First-principles data

Formula; Symmetry; System; Functional; Remark; Computed minimum direct band gap [eV]; experiment
O₅Ta₂; #65; -2.4% uniaxial deformation along [001], cell otherwise fixed; HSE06@PBE; -; 4.659; unstrained O5Ta2 (Amm2): band gap = 4.0 eV (powder, diffuse reflectance)
2H-CSi; -; initial structure: wurtzite; GGA-PBE; -; 3.942; CSi (cubic, F-43m): smallest direct gap = 6.0 eV (300 K)
AsCaClMg; #25; -; r²SCAN; -; 0.216; -
Cs2O; Pnma; -; GGA-PBEsol; -; 1.664; Cs2O (R-3m): smallest direct gap = 2.2 eV (powder, 4.2 K, optical absorption)
O₆SnSr₂Ti; #87; -; mBJ; -; 3.767; -
BaBeTe₂; #166; -; HSE06@PBE; -; 1.670; -
Cd₂STe; #156; -; PBE+D4; doubtful: the gap is so narrow that the bands may be crossed or inverted; 0.073; -
wurtzite BP; P63mc; +2% biaxial strain in the (0001) plane; GFN1-xTB (tight binding); -; 2.565; BP (F-43m): smallest direct gap = 4.25 eV (film, photo- and electroreflectance)